compound; space group; system; expt.; method; remark; calculated band gap E_g [eV]
BaSnF4; P4/nmm; sheet, 1 layer; -; PBE0@PBE; -; 5.87
Cu; -; (111) surface slab, ca. 8 Å thick, outermost copper exchanged for palladium; -; DFT-PBEsol; -; 0.00
RhCu2; I4/mmm; (001)-oriented surface, 16.4 Å thick; -; DFT-PBE; -; 0.00
BiSbSeTe2; R3m; sheet, 3 layers; -; DFT-HSE06; -; 0.29
KSrCO3F; P-6m2; (11-20) surface, 10.5 Å film; bulk KSrCO3F (P-6m2): optical gap 6.36 eV (single crystal, UV transmission cut-off wavelength); DFT-PBE; -; 3.62
Na2PdC2; P-3m1; -; smallest direct gap 2.09 eV (powder, diffuse reflectance); HSE06@PBE; -; 1.75
Se; P3121; -; band gap 1.8 eV (hexagonal selenium, quoted experimental value); HSE06@PBE; -; 0.98
SnPtS2Se2; Pm; -; -; DFT (LDA); doubtful: the gap is so narrow that the bands may be crossed or inverted; 0.14
Be5ZnO6; Cm; -; -; HSE06@PBE; -; 6.01
Al2SeS; -; sheet; -; PBE+D3; -; 1.79
GeBi2Se2Te2; R3m; sheet, 2 layers; -; DFT-PBE; -; 0.00
LaLuN2; P4/mmm; -; -; HSE03; doubtful: the step to a band edge, which was taken from another method's bands, may not hold here; 0.00
TlBiTe2; R-3m; (10-10) surface, 4.0 Å film; -; HSE03; -; 0.00
PbZnS2; Cm; (010)-oriented surface, 7.5 Å thick; -; HSE06@PBE; doubtful: the cells may differ in a second way, such as a distortion that only some of them made, so their differences needn't come from the stated change; 2.84
BN; -; (110) surface slab, around 8 Å in thickness; -; DFT-r2SCAN; -; 3.06
CdSeO3; Pnma; -; -; DFT-HSE06; -; 4.72
TlBiSe2; R-3m; (11-20)-oriented surface, 10.8 Å thick; -; DFT-PBE; doubtful: the gap is so narrow that the bands may be crossed or inverted; 0.07
rhombohedral Al4C3; R-3m; -; band gap 2.0 eV (approximate value); r2SCAN+D3(BJ); -; 1.68
Cd3HgZnTe5; P1; -; -; mBJ; -; 1.46
tetragonal double perovskite Sr2GaSbO6; -; (100)-oriented surface, 5.5 Å thick; bulk Sr2GaSbO6 (I4/m): band gap 3.52 eV (powder, 295 K, diffuse reflectance); r2SCAN+D3(BJ); -; 2.51
Cs2HF; R-3m; (11-20)-oriented surface, 4.3 Å thick; -; r2SCAN+D3(BJ); doubtful; 2.97
NaGaS2; I-42d; -; -; DFT-PBEsol; -; 2.54
AlCu2InO4; P-3m1; -; -; DFT (LDA); -; 0.47
Bi2Sb2Se3Te3; Pm; -; -; DFT (LDA); -; 0.00